Crystal; Symmetry; experimental value; Functional; Net moment [μB/atom]
EuAuAs; #194; saturation moment per atom 2.273 μB (in a saturating field, in the basal plane, 2 K, vibrating sample magnetometry); r²SCAN; 2.33